DFT results

compound; space group; method; mean atomic volume [Å^3/atom]; observed
AgCdP7; P321, #150; r²SCAN; 27.8; -
Na3Sc3Zr2Se10; C2/m, #12; r2SCAN+rVV10; 24.8; -
CuP2O6; I4_122, #98; PBEsol; 27.0; CuP2O6 (C2/c): volume = 11.86 Å³/atom (diffraction)
Ca2Hf3Ta2O13; P1; r²SCAN; 11.8; -
TlCaBr3; R3c, #161; r2SCAN+rVV10; 34.0; -
AcMg4P3Te; P3m1; r2SCANh; 26.3; -
Hf3N3SeCl; R-3m, #166; r2SCAN+rVV10; 15.6; -
Ti2TaC2; C2/m, #12; r²SCAN; 12.3; -
VMoC2; R-3m, #166; r²SCAN; 9.6; -
MgMn2GeN; P4/mmm, #123; r²SCAN; 13.8; -
Mg5CdBi4; P-4m2, #115; r²SCAN; 31.7; -
Rb2CaBeF6; Fm-3m; r2SCAN+rVV10; 13.3; -